Simulation summary

* intermetallic MnFePtNi in P4mm: DFT (LDA) magnetization M 0.00 μB/atom
* Ba3ZrTi2O9 in P4mm, -1% biaxial strain in the (001) plane: DFT (PBEsol) energy difference ΔE with respect to the unstrained lattice 2.309 meV atom⁻¹, mean in-plane stress (negative in compression) -2.712 GPa
* Sr2TiMnO6 in P4/mmm: DFT (PBEsol) (remark: not the ground state) atomic volume 11.3 Å³ per atom
* platinum(IV) sulfide (PtS₂) in P3̄m1, +0.8% biaxial strain in the (0001) plane: r²SCAN+D3(BJ)-ATM (remark: doubtful: it relaxed to a cell whose proportions differ from the given one's by over 8%; without LO-TO splitting) top zone-centre optical mode 341 cm⁻¹; vs observed: PtS2 (P-3m1): highest zone-centre phonon 343 cm⁻¹ (film, Raman)